Simulation summary

| Compound | Space group | System | Method | Remark | Bulk modulus K [GPa] | experiment |
|---|---|---|---|---|---|---|
| delta-YH<sub>2</sub> | Fm-3m | - | optB88-vdW | - | 92 | bulk modulus = 86.4 GPa |
| monoclinic PtPdMg<sub>2</sub> | C2/m | - | PET-OMAD-S (machine-learned potential) | - | 114 | - |
| TaSiC2 | P63mc | - | PET-OMAD-S (machine-learned potential) | - | 204 | - |
| cubic Cs<sub>2</sub>MoNaF<sub>6</sub> | Fm-3m | - | r²SCAN | - | 42 | - |
| ε-Fe | - | - | PET-MAD-S 1.6 (machine-learned potential) | - | 268 | Fe (bcc, Im-3m): bulk modulus = 169.8 GPa |
| α-Ge | - | - | GFN1-xTB (tight binding) | - | 70 | bulk modulus = 77.2 GPa |
| rhombohedral MoNb<sub>6</sub>N<sub>7</sub> | R-3m | - | PET-OMat-S (machine-learned potential) | - | 266 | - |
| orthorhombic TaW<sub>3</sub> | Ama2 | - | EAM (force field) | - | 241 | - |
| cubic ZrN | - | - | GGA-PBEsol | doubtful | 270 | bulk modulus = 248 GPa |
| AuZn3 | Pm-3m | - | GGA-PBE | - | 95 | - |
| RbKTe3 | Cmc21 | - | MACE-MPA-0 (machine-learned potential) | - | 13 | - |
| monoclinic HgZn<sub>3</sub>S<sub>3</sub>Te | Cm | - | Stillinger-Weber (force field) | - | 86 | - |
| rhombohedral YSc<sub>2</sub>Ga<sub>2</sub>N<sub>5</sub> | R-3m | - | MACE-MPA-0 (machine-learned potential) | - | 182 | - |
| trigonal CaZnO<sub>2</sub> | P3m1 | - | GGA-PBEsol | - | 100 | - |
| Ag6InSn | P4/mmm | - | PET-OMAD-S (machine-learned potential) | - | 104 | - |
| monoclinic Co<sub>2</sub>Ni<sub>2</sub>GeSi<sub>3</sub> | Pm | - | PET-OMat-S (machine-learned potential) | - | 168 | - |
| Ag3Pt | Pm-3m | on the lattice of Ag3In | GGA-PBE | - | 62 | - |
| tetragonal NbNiAl<sub>2</sub> | I4/mmm | - | MACE-MPA-0 (machine-learned potential) | doubtful: it relaxed to a cell whose proportions differ from the given one's by over 8% | 146 | - |
| cubic GaAs | Fm-3m | on the lattice of InAs | RPBE | - | 22 | unstrained GaAs (F-43m): bulk modulus = 74.8 GPa (single crystal, 300 K, from single-crystal elastic constants) |
| zinc-blende InAs | - | - | DFT-LDA | - | 59 | bulk modulus = 60 GPa (zincblende) |
| orthorhombic W<sub>2</sub>Co<sub>2</sub>CuAl<sub>3</sub> | Pmmm | - | EAM (force field) | doubtful: it relaxed to a cell whose proportions differ from the given one's by over 8% | 144 | - |
| Mg3Sb2 | P-3m1 | - | GGA-PBEsol | - | 46 | bulk modulus = 38 GPa (trigonal CaAl2Si2-type, 300 K, equation of state fit to powder XRD) |
| TiRu | Pm-3m | on the lattice of ZrRu | GGA-PBE | - | 87 | - |
| L12 Ni<sub>3</sub>Si | - | on the lattice of Ni3Ge | PW91 | - | 155 | - |